Simulation summary

Within DFT-PBEsol, RhPdIn2 (Fm-3m, No. 225) (remark: doubtful) is found to have a density of states within about 0.4 eV of the Fermi level of 0.547 states/eV per atom.

Hf4NiPd7Sn4 (P-43m) was studied in DFT-r2SCAN, where its density of states within about 0.4 eV of the Fermi level equals 0.388 states/eV per atom.

Within DFT-r2SCAN, Ta2Mo2S7Te (P3m1, No. 156) is found to have a density of states within about 0.4 eV of the Fermi level of 0.348 states/eV per atom.

HoSe (I4/mmm, No. 139) (uniaxial [100] strain of +3%, laterally clamped) was studied in DFT-r2SCAN, where its density of states within about 0.4 eV of the Fermi level equals 0.935 states/eV per atom, its largest spin moment on one atom equals 3.426 μB, its energy relative to the unstrained cell equals -56.68 meV/atom and its uniaxial stress, positive in tension equals 2.009 GPa.

Within r2SCAN+D4, LiSe2 (Pa-3) is found to have a density of states within about 0.4 eV of the Fermi level of 0.848 states/eV per atom.

Ti2Mn2Ir2GaSi (C222, No. 21) (parallel spin alignment) was studied in BLYP, where its density of states within about 0.4 eV of the Fermi level equals 0.752 states/eV per atom, its spin polarisation near the Fermi level equals -36.59 % and its largest spin moment on one atom equals 0.410 μB.

BaYFe4O7 (I-4, No. 82) was studied in DFT-r2SCAN, where its density of states within about 0.4 eV of the Fermi level equals 0.351 states/eV per atom, its spin polarisation near the Fermi level equals -100 % and its largest spin moment on one atom equals 3.722 μB.

FeCo4Pt6Zn (Pmm2) was studied in DFT-r2SCAN, where its density of states within about 0.4 eV of the Fermi level equals 0.696 states/eV per atom, its spin polarisation near the Fermi level equals -57.36 % and its largest spin moment on one atom equals 3.269 μB.

MnFe4Pt3 (Pm, No. 6) (+2% isotropic strain within the (001) plane) was studied in DFT-PBEsol, where its density of states within about 0.4 eV of the Fermi level equals 1.006 states/eV per atom, its largest spin moment on one atom equals 2.921 μB, its energy relative to the unstrained cell equals 10.93 meV/atom and its mean in-plane stress, positive in tension equals 6.598 GPa.

Within HSE12, HfMo3Se2Te6 (P3m1, No. 156) (+2.4% strain applied along the [0001] axis) is found to have a density of states within about 0.4 eV of the Fermi level of 0.104 states/eV per atom.

SnSi6CGe6 (Cm, No. 8) was studied in TASK, where its density of states within about 0.4 eV of the Fermi level equals 0.055 states/eV per atom.

PuRu2Si2 (Fmmm, No. 69) (+2.4% isotropic strain within the (001) plane) was studied in PBEsol+SOC (remark: not the ground state), where its density of states within about 0.4 eV of the Fermi level equals 1.456 states/eV per atom, its largest spin moment on one atom equals 4.412 μB and its largest orbital moment on one atom, in size equals 2.773 μB.

Ta3NbMo2 (I4/mmm) (+0.5% biaxial strain in the (001) plane) was studied in DFT-PBEsol, where its density of states within about 0.4 eV of the Fermi level equals 0.980 states/eV per atom, its energy relative to the unstrained cell equals 0.765 meV/atom and its mean in-plane stress, positive in tension equals 1.542 GPa.

Within MN15-L, orthorhombic PdSn is found to have a density of states within about 0.4 eV of the Fermi level of 0.239 states/eV per atom.

Ni2Mo3O8 (P63mc, No. 186) (-1% isotropic strain within the (0001) plane) was studied in DFT-PBEsol (remark: doubtful: this method may have relaxed the cell to another structure than the given one), where its density of states within about 0.4 eV of the Fermi level equals 0.406 states/eV per atom, its spin polarisation near the Fermi level equals -40.02 %, its largest spin moment on one atom equals 1.461 μB, its energy relative to the unstrained cell equals 2.399 meV/atom and its mean in-plane stress, positive in tension equals -3.535 GPa. Measurements on unstrained Ni2Mo3O8 (hexagonal, polar honeycomb M2Mo3O8 type, P63mc) find an ordered moment of 1.47 μB (single crystal, for Ni, 2 K, single-crystal neutron diffraction).

Within DFT (LDA), HfTa2Pt2S10 (C2/m, No. 12) (external pressure of 4.5 GPa) is found to have a density of states within about 0.4 eV of the Fermi level of 0.275 states/eV per atom.

Ni4AgSe8 (F-43m) (+1.6% uniaxial strain along [111]) was studied in DFT-PBEsol, where its density of states within about 0.4 eV of the Fermi level equals 0.588 states/eV per atom, its energy relative to the unstrained cell equals 0.885 meV/atom and its uniaxial stress, positive in tension equals 0.840 GPa.

Ti2Ru2CoCuAl2 (P-4m2, No. 115) (P-4m2 site ordering, fraction of unlike pairs = 67%) was studied in DFT-HSE06, where its density of states within about 0.4 eV of the Fermi level equals 0.244 states/eV per atom.

Within rev-vdW-DF2, CrPt3Se8 (C2/m, No. 12) is found to have a density of states within about 0.4 eV of the Fermi level of 0.278 states/eV per atom, a spin polarisation near the Fermi level of 16.04 % and a largest spin moment on one atom of 2.752 μB.

Within DFT (LDA), Au5Cu4Ge2Sb (P3m1) is found to have a density of states within about 0.4 eV of the Fermi level of 0.344 states/eV per atom.

Nb2Mn2FeAl (Cmcm, No. 63) was studied in DFT-HSE06, where its density of states within about 0.4 eV of the Fermi level equals 0.532 states/eV per atom, its spin polarisation near the Fermi level equals -15.16 % and its largest spin moment on one atom equals 2.916 μB.

VFeAs2 (Pmc21, No. 26) (UUDD spin arrangement) was studied in DFT-PBEsol, where its density of states within about 0.4 eV of the Fermi level equals 0.884 states/eV per atom, its largest spin moment on one atom equals 1.183 μB and its energy relative to the parallel start equals 20.54 meV per Fe atom.

Within DFT-PBEsol, SnZn5Se5Te (P3m1, No. 156) is found to have a density of states within about 0.4 eV of the Fermi level of 0.158 states/eV per atom.

Zn2V3MnO8 (R-3m, No. 166) (-1.5% isotropic strain within the (0001) plane) was studied in DFT-PBEsol, where its density of states within about 0.4 eV of the Fermi level equals 0.583 states/eV per atom, its spin polarisation near the Fermi level equals 53.22 %, its largest spin moment on one atom equals 3.697 μB, its energy relative to the unstrained cell equals 3.897 meV/atom and its mean in-plane stress, positive in tension equals -3.900 GPa.

Mg3IrO6 (R-3, No. 148) (under biaxial strain of +2% in the (0001) plane, other dimensions fixed) was studied in OFR2, where its density of states within about 0.4 eV of the Fermi level equals 0.634 states/eV per atom.

Within rev-vdW-DF2, OI2 (I41/amd, No. 141) (external pressure of 0.5 GPa) is found to have a density of states within about 0.4 eV of the Fermi level of 0.686 states/eV per atom.

BaPtGe (P213) (-3% biaxial strain in the (001) plane, other dimensions held) was studied in DFT-PBEsol, where its density of states within about 0.4 eV of the Fermi level equals 0.283 states/eV per atom, its energy relative to the unstrained cell equals 25.53 meV/atom and its mean in-plane stress, positive in tension equals -5.607 GPa.

URh2Ga2 (Fmmm) was studied in DFT-HSE06, where its density of states within about 0.4 eV of the Fermi level equals 0.427 states/eV per atom and its largest spin moment on one atom equals 2.609 μB.

Gd4SnPTe2 (P2/m) (P2/m order with 46% unlike pairs) was studied in DFT-r2SCAN, where its density of states within about 0.4 eV of the Fermi level equals 0.339 states/eV per atom, its spin polarisation near the Fermi level equals 7.95 % and its largest spin moment on one atom equals 7.096 μB.

TaSn3S6Se2 (Pm) was studied in DFT (LDA) (remark: doubtful: the average over energy may be far from the value at the Fermi level itself, and can even change the other way), where its density of states within about 0.4 eV of the Fermi level equals 0.183 states/eV per atom.

Within DFT-PBEsol, Rh4CoNiZn6 (I4/mmm) is found to have a density of states within about 0.4 eV of the Fermi level of 0.894 states/eV per atom, a spin polarisation near the Fermi level of -19.25 % and a largest spin moment on one atom of 0.636 μB.

Within r2SCAN+rVV10, MoSn3S7Te (P3m1, No. 156) is found to have a density of states within about 0.4 eV of the Fermi level of 0.359 states/eV per atom.